Computed values

- CdAl4Sb4S in R3m: HSE06 hybrid DFT (remark: without LO-TO splitting) top optical phonon 440 cm-1
- ordered Sn0.5Ge0.5 in P-3m1, at 4 GPa: optB88-vdW (remark: without LO-TO splitting) top optical phonon 235 cm-1
- CaLa2Hg3 in P4/mmm: HSEsol (remark: without LO-TO splitting) top optical phonon 158 cm-1
- CuAu-ordered copper indium sulfide, -0.5% (001) biaxial strain: PET-MAD-S 1.6+D3(BJ) (machine-learned potential) (remark: without LO-TO splitting) top optical phonon 314 cm-1; vs experiment: unstrained CuInS2 (I-42d): highest zone-centre phonon 328 cm⁻¹ (infrared spectroscopy)
- Sr2Ru2NiIrAs4 in C222, -1.2% (010) biaxial strain: r2SCAN meta-GGA (remark: without LO-TO splitting) top optical phonon 284 cm-1
- AgNCO in Cmcm, +2% biaxial strain in the (100) plane: DFT-LDA (remark: doubtful: it relaxed to a cell whose proportions differ from the given one's by over 8%; without LO-TO splitting) top optical phonon 2177 cm-1
- Co3Cu in P4/mmm: SevenNet-l3i5 (machine-learned potential) (remark: without LO-TO splitting) top optical phonon 290 cm-1
- MgAg2SnS4 in P-42m, -3% (001) biaxial strain: DFT (PBEsol) (remark: without LO-TO splitting) top optical phonon 367 cm-1